Simulation summary

PBEsol predicts that Si4CGe3 (space group Amm2) (+1% [010] uniaxial strain) has a volume of 18.4 Å3/atom.
PET-OMat-S (machine-learned potential) gives thortveitite-type indium germanate (space group C2/m) (-0.8% [100] uniaxial strain) a strain energy of 0.332 meV/atom and a longitudinal stress in uniaxial tension (+) or compression (−) of -0.979 GPa.
r²SCAN+D3(BJ) predicts that hafnium titanium sulfide (HfTiS4) (space group P-3m1) ((0001) plane strained biaxially by +2%, remaining dimensions unchanged) has a lowest zone-centre optic mode frequency (negative when imaginary) of 26.97 cm-1.
PBE predicts that the Hf-Mn-Sn compound HfMn6Sn6 (space group P6/mmm) (opposite spins on successive (10-11) layers) has a magnetic moment of 0.00 μB/atom.
PBEsol gives HgZn5S6 (space group P3m1) a calculated minimum direct band gap of 0.938 eV.
MACE-MPA-0 (machine-learned potential) predicts that the Nb-Ag compound NbAg (space group Pm-3m) has a volume of 18.4 Å3/atom.
PET-OMat-S (machine-learned potential) gives magnesium zinc oxide (Mg5ZnO6) (space group Cmmm) (+1% biaxial strain parallel to (001)) a volume of 9.9 Å3/atom.
PBEsol gives vanadium cobalt silicide (VCoSi) (space group F-43m) (-2% biaxial strain parallel to (001)) a theoretical density of 6.086 g cm⁻³, an avg. NN distance rNN of 2.304 Å, a minimum first-shell distance around Si of 2.304 Å, a distance from silicon to the furthest atom in its first coordination sphere of 2.304 Å and a lattice strain Δd/d0 of the (001) planes of 1.718 %.
rSCAN predicts that Li2AuAgCd4 (space group R3m) has a calculated band gap of 0.00 eV.
MACE-MPA-0 (machine-learned potential) predicts that Ge3Si (space group C2/m) (uniaxial strain ∥ [001]: +3%, transverse dimensions constant) has a lowest zone-centre optic mode frequency (negative when imaginary) of 75.89 cm-1.
PBE predicts that the Fe-Co compound FeCo3 (space group P-6m2) has a magnetic moment of 1.83 μB/atom.
HSE06 gives iron chromium sulfide (FeCr2S4) (space group Fd-3m) (+2.4% [110] uniaxial strain) a maximum site-projected spin moment of 3.252 μ_B. In experiments on FeCr2S4 (Fd-3m), the ordered moment is 4.2 μB (for Fe, at 4.2 K, by neutron diffraction, on a powder).
r2SCAN gives Hf3Ti3N4O6 (space group Cm) (+2.4% biaxial strain in the (001) plane, other dimensions held) an avg. NN distance rNN of 2.008 Å, a minimum first-shell distance around Hf of 2.063 Å and a distance from hafnium to the furthest atom in its first coordination sphere of 2.204 Å.
PBEsol gives Pt2Pd2GeSi3 (space group Pm) (-1% biaxial strain parallel to (001)) an a of 5.556 Å, a b lattice parameter of 3.526 Å, a lattice constant c of 6.091 Å, a theoretical density of 10.58 g cm⁻³, an avg. NN distance rNN of 2.433 Å and a minimum first-shell distance around Pt of 2.419 Å.
PET-OMAD-S (machine-learned potential) predicts that the Sc-Ga-Al compound Sc2GaAl (space group Cmmm) (+1.6% biaxial strain parallel to (100)) has a volume of 18.8 Å3/atom.
r2SCAN gives the Gd-Fe-Al compound GdFe4Al8 (space group I4/mmm) (-1.6% biaxial strain parallel to (001)) a magnetic moment of 1.05 μB/atom.
MS2 predicts that the Ni-Al compound NiAl2 (space group P-3m1) (+1.5% biaxial strain parallel to (0001)) has a DOS within ~0.2 eV of EF of 0.408 states/eV per atom, a strain energy of 4.827 meV/atom and an avg. in-plane stress (+ = tension) of 3.632 GPa.
rSCAN gives Ge5Si3 (space group P3m1) (remark: doubtful: it includes the strain energy of another functional's geometry) a ΔHf of 0.03 eV atom⁻¹.
SevenNet-l3i5 (machine-learned potential) predicts that Cu6InSn (space group P4/mmm) has a ΔHf of 0.02 eV atom⁻¹.
PBE0 gives Sc2BiAlO6 (space group P-6m2) a calculated minimum direct band gap of 3.908 eV.
MACE-MPA-0 (machine-learned potential) predicts that Ge2SiN4 (space group I-42d) (-2% biaxial strain parallel to (001)) has a strain energy of 7.597 meV/atom and an avg. in-plane stress (+ = tension) of -5.293 GPa.
PET-OMAD-S (machine-learned potential) predicts that GeSc2Se2Te2 (space group I-4m2) (+2.25% uniaxial strain along [100]) has a strain energy of 5.015 meV/atom and a longitudinal stress in uniaxial tension (+) or compression (−) of 2.667 GPa.
PBE predicts that indium gallium aluminum nitride (In2GaAl2N5) (space group Cm) has a theoretical density of 5.487 g cm⁻³, an avg. NN distance rNN of 1.969 Å, an a of 17.18 Å, a b lattice parameter of 3.294 Å, a lattice constant c of 4.706 Å and a β angle of the conventional unit cell of 105.9 degrees.
PBE predicts that the Fe-Co-Pd compound FeCo2Pd (space group Pmmm) (remark: doubtful: it includes the strain energy of another functional's geometry) has a ΔHf of 0.07 eV atom⁻¹.
PBEsol predicts that GeBiInTe4 (space group I-4m2) has a DOS within ~0.2 eV of EF of 0.373 states/eV per atom.
r2SCAN predicts that zinc mercury telluride (ZnHg5Te6) (space group P31m) has a theoretical density of 7.395 g cm⁻³, an avg. NN distance rNN of 2.766 Å, an a of 7.941 Å, a lattice constant c of 7.541 Å and an average Hg-site bond length (4 nearest neighbors) of 2.847 Å.
PBE0@PBE predicts that rock-salt barium sulfide has a calculated minimum direct band gap of 3.974 eV. As measured, it has a smallest direct gap of 3.94 eV (NaCl type, single crystal, 2 K, direct gap at X point).
GLLB-SC gives MgZnO2 (space group Cm) a hole effective mass (harmonic mean over directions) of 1.097 m_e.
PBE gives palladium dioxide (PdO2) (space group I41/amd) (-1% [001] uniaxial strain) a DOS within ~0.2 eV of EF of 0.578 states/eV per atom, a strain energy of 0.943 meV/atom and a longitudinal stress in uniaxial tension (+) or compression (−) of -1.964 GPa.
PBE gives B1 hafnium nitride a DOS within ~0.2 eV of EF of 0.312 states/eV per atom, an average electron speed at the Fermi level of 10.64 10⁵ m/s, a polycrystalline shear modulus in the Voigt-Reuss-Hill approximation of 156.1 GPa, an E_VRH of 392.0 GPa, an elastic stiffness constant C11 of 577.3 GPa and an elastic stiffness constant C12 of 112.7 GPa. Measurements on HfN (Fm-3m) find a shear modulus of 174 GPa (rock salt), a Young's modulus of 420 GPa (ceramic, 298 K, 5% porosity), a C11 of 679 GPa (295 K, neutron scattering) and a C12 of 119 GPa (295 K, neutron scattering).
rev-vdW-DF2 gives MoVSeTe3 (space group P3m1) a ΔHf of -0.36 eV atom⁻¹.
GFN1-xTB (tight binding) gives In5Ga2P4As3 (space group R3m) (+1% biaxial strain parallel to (11-20)) a volume of 25.8 Å3/atom.